DFT results

At the r2SCAN meta-GGA level, FeGeSb2 (space group I-42d, tetragonal) shows a volume of 28.1 Å³ per atom. According to r2SCAN meta-GGA, YHfN2 (space group R-3m) has a volume of 12.9 Å³ per atom. According to r²SCAN+rVV10, Ba2BiCrO6 (barium bismuth chromium oxide) (space group Fm-3m, cubic) has a volume of 13.7 Å³ per atom. At the r²SCAN+U level, LiMnTaO4 (space group Imma) shows a volume of 11.6 Å³ per atom. According to r2SCAN meta-GGA, MnFeNiPt2 (space group Cm) has a volume of 13.8 Å³ per atom. At the r²SCAN+rVV10 level, CsIn3As2Se2 (space group I-4m2, tetragonal) shows a volume of 30.5 Å³ per atom. According to r2SCAN meta-GGA, TiMnPt intermetallic (space group P4/nmm, tetragonal) has a volume of 15.3 Å³ per atom. According to r²SCAN+D4, BF3 (space group R-3c, rhombohedral) has a volume of 12.4 Å³ per atom. In the lab, BF3 (P-1) shows a volume of 14.54 Å³/atom (diffraction). At the r²SCANh level, V2O3 (vanadium oxide) (space group Ibca, orthorhombic) shows a volume of 10.3 Å³ per atom. Experimentally, V2O3 (R-3c) has a volume of 9.86 Å³/atom (diffraction). According to r2SCAN meta-GGA, Sr3CdTiN4 (space group P4/nmm) has a volume of 17.8 Å³ per atom. According to DFT (PBE), CaTiNi2Sb2 (calcium titanium nickel antimonide) (space group P-4m2, tetragonal) has a volume of 19.5 Å³ per atom. At the r2SCAN meta-GGA level, Pd2F5 (palladium fluoride) (space group C2, monoclinic) shows a volume of 13.3 Å³ per atom. According to DFT (PBE), SrCaTe2 (space group Pnma) has a volume of 35.5 Å³ per atom. At the r²SCAN+rVV10 level, KMnCrTe2 (space group P42/mmc) shows a volume of 28.1 Å³ per atom. According to DFT (PBE), Mg9S8F2 (space group P-4m2, tetragonal) has a volume of 18.0 Å³ per atom. At the DFT (PBE) level, Co2GaAl5 intermetallic (space group P-6m2, hexagonal) shows a volume of 14.2 Å³ per atom.